Simulation summary

compound  symmetry  system  functional  remark  calculated band gap [eV]  expt.
monoclinic Cd4SeSPo2  C2  -  r2SCAN-L  -  0.23  -
trigonal MgCd4Zn3Se8  P3m1  lattice parameters set to MgCd4Zn3S8 values  DFT (LDA)  -  0.95  -
ZrIr6Al  P4/mmm  -1% uniaxial strain along [001]  DFT-HSE06  -  0.00  -
rhombohedral As2O3  R3m  -3% axial strain along [1-100] at fixed cross-section  r2SCAN+D3(BJ)  -  3.63  unstrained As2O3 (monoclinic, P21/c): band gap 4.0 eV
monoclinic C6N6S3  P2_1/m  -  vdW-DF3-opt1  -  1.13  -
trigonal Hf3ZrSb2As2  P-3m1  (10-10) biaxial strain, ε = -1.5%  DFT-r2SCAN  -  0.00  -
AlHfTaO6  P42nm  -  evGW@r2SCAN  -  5.20  -
monoclinic Zn4S2SeTe  Pm  (001) biaxial strain, ε = -0.8%  GW (G₀W₀@r2SCAN)  -  1.89  -
Si5Ge4Sn  Imm2  -  GW (G₀W₀@HSE06)  -  0.70  -
MnO  Cm  -  SCAN  -  0.57  MnO (manganosite, Fm-3m): band gap 3.6 eV
rhombohedral K2InBiI6  R3  -  rSCAN  -  1.58  -
orthorhombic ZrV2N  Cmmm  10 GPa  revTPSS  -  0.00  -
tetragonal MgZn2O3  I-4m2  (110) biaxial strain, ε = +2%  HSE06@PBE  -  3.13  MgZn2O3 (alloy, P63mc): band gap 3.99 eV (film, optical transmission)
triclinic WSeBr2I2  P1  -  M05-2X  -  3.92  -
tetragonal RbNa2MnO4  I-4  -  DFT-HSE06  -  3.41  -
tetragonal MgLaYAl  P4_2/mmc  -  DFT-r2SCAN  -  0.00  -
CrGeF4  C2/c  -  DFT-r2SCAN  not the ground state  1.06  -
SrIr3Ga2  P6/mmm  +3.38% shear strain between [1-100] and [11-20]  DFT-HSE06  -  0.00  -
monoclinic Ag3BiSe4  Pc  -  DFT-r2SCAN  -  0.00  -
rocksalt YN  -  +1.5% axial strain along [001] at fixed cross-section  QSGW  -  1.39  unstrained YN (Fm-3m): band gap 1.5 eV
hexagonal Ti6NiBi2  P-62m  -  DFT-HSE06  -  0.00  -
orthorhombic MnPt7  Cmmm  (001) biaxial strain, ε = +0.75%  DFT-PBEsol  -  0.00  -
orthorhombic TaMoSi  Pnma  -  vdW-DF-cx  -  0.00  -
triclinic C10H6Cl2N2S2  P-1  3 GPa  HSE06+D3  -  3.12  -